DFT results

Compound	Space group	System	experiment	Theory	Remark	Result
AlGaN2	P3m1, No. 156	(11-20) face, d_slab = 4.7 Å	-	HSE06@PBE	-	calculated smallest direct gap 2.823 eV
rutile CrO2	P42/mnm	(100) surface, 6.6 Å film	-	DFT (PBEsol)	-	work function 6.04 eV
Tl3SbS3	R3m	-	a = 9.519, c = 7.364 Å (diffraction)	r2SCAN meta-GGA	-	lattice constant a 9.683 Å; lattice constant c 7.507 Å
MoO8TiV2	P-1, No. 2	-	-	BLYP	-	net moment 0.29 μB per atom
S4SnTa	-	two-dimensional crystal	-	DFT (PBEsol)	-	density of states within about 0.4 eV of the Fermi level 0.342 states/eV per atom
HgTe3Zn2	P3m1, No. 156	(11-20) face, d_slab = 4.4 Å	-	DFT (PBEsol)	-	ionization potential 5.27 eV
Ti	-	(10-10) film, about 13 Å thick, with Ta for the outermost Ti	-	WC	-	calculated band gap 0.00 eV
Ge2Si	P3m1, No. 156	(11-20) face, 5.9 Å layer with hydrogen surface passivation	-	HSE06@PBE	-	calculated smallest direct gap 2.138 eV
manganese thiophosphate (MnPS3)	C2/m, No. 12	two-dimensional crystal, 1L	-	rVV10	not the ground state	largest spin moment on one atom 4.267 μB
Co3Ni3Sb2	P4mm, No. 99	-	-	DFT (PBE)	-	density of states within about 0.4 eV of the Fermi level 0.863 states/eV per atom; largest spin moment on one atom 0.528 μB
AlB2-type yttrium diboride	P6/mmm, No. 191	C_B, C doping level: 6.25%	-	DFT (PBE)	-	density of states within about 0.4 eV of the Fermi level 0.310 states/eV per atom
2H-MoTe2	P63/mmc	sheet, 4 layers	-	rev-vdW-DF2	-	mean distance to the nearest neighbour 2.729 Å; height between the outermost atoms 24.90 Å; mean spacing of the layers 7.095 Å
SSeSn	P63mc, No. 186	neutral Va_Se, biaxial ε∥ = +1.6%, (0001) plane in the ordered lattice's basis, cell size 24 atoms	SSeSn (alloy, P-3m1): band gap 1.59 eV (nanostructure, diffuse reflectance)	HSE06 hybrid DFT	-	calculated widest gap near the Fermi level 0.771 eV; calculated gap between filled and empty levels 0.771 eV
rhombohedral bismuth iron oxide	R3c, No. 161	-	volume 12.36 Å³/atom (296 K, diffraction)	PET-OMat-S (machine-learned potential)	not the ground state	volume 12.9 Å³ per atom
Mo2W	-	thin (110)-oriented layer, thickness of about 9 Å, with substitution of the outermost Mo by Nb	-	DFT (PBEsol)	-	work function 4.68 eV
HfSe4Zr	C2/m, No. 12	two-dimensional crystal, 1L	-	GLLB-SC	-	hole mass (harmonic mean over directions) 0.213 m_e